Simulation summary

MS1 predicts that cubic MoZn7 (Fm-3m) has a calculated band gap of 0.00 eV.
LDA+U gives hexagonal GdPdGe (P-62m) a total magnetic moment per atom of 2.38 μB per atom.
rVV10+SOC gives orthorhombic Y2LuHf3Ir6 (Immm) a N(E) within ~0.4 eV of E_F of 0.663 states/eV per atom.
r2SCAN+SOC predicts that Sn3Ge2Si7 (P3m1) (+2% biaxial strain in the (11-20) plane) (remark: doubtful: the gap is so narrow that the bands may be crossed or inverted) has a calculated E_g (direct) of 0.104 eV.
PBEsol gives Sc4RhCo2Ag (R-3m) a ΔH_f of -0.46 eV/atom.
r2SCAN+D3(BJ) gives MoSe2 (P-6m2) an electron effective mass m* of 0.61 m_e. Experiment gives MoSe2 (P63/mmc) an electron mass of 0.8 m_e (monolayer).
r2SCAN+rVV10 predicts that Ti2SnS6 (P-3m1) has an electron effective mass m* of 0.77 m_e.
r2SCAN predicts that hexagonal Ti5Al3C (P6_3/mcm) (at the lattice parameters of Zr5Al3C) has a calculated band gap of 0.00 eV.
PBEsol predicts that tetragonal Ti5WRu4 (P4/mmm) has a volume per atom of 14.4 Å^3/atom.
HSE06+BSE predicts that orthorhombic AlN (Fmm2) has a real part of the complex refractive index at 589 nm with excitonic effects of 2.445. As measured, AlN (P63mc) has a refractive index of 2.154 (at 589 nm).
HSE06 gives CaSb2RuO6 (R3) (-3% uniaxial strain along [0001]) a maximum spin magnetic moment on a single atom of 1.337 Bohr magnetons.
BEEF-vdW gives MoPt3S8 (C2/m) (on the lattice of MoPt3Se8) (remark: doubtful: the average over energy may be far from the value at the Fermi level itself, and can even change the other way) a N(E) within ~0.4 eV of E_F of 0.358 states/eV per atom.
PET-MAD-S 1.6 (machine-learned potential) predicts that LaTlInAsSe4 (P2/m) has a lowest zone-centre optic mode frequency (negative when imaginary) of -122.0 cm⁻¹.
r2SCAN gives trigonal BaSn2Te3 (P-3m1) (+2.4% strain along the [0001] axis, no transverse cell relaxation) a strain energy E_s of 3.740 meV/atom and a tension-positive uniaxial stress of 1.451 GPa.
EAM (force field) predicts that tetragonal Ti3Cu4 (I4/mmm) has a volume per atom of 14.4 Å^3/atom. As measured, it has a volume of 13.86 Å³/atom (diffraction).
rev-vdW-DF2 gives triclinic SnC2N2Se2 (P-1) (under an applied pressure of 2 GPa) (remark: doubtful) an electron effective mass m* of 1.01 m_e.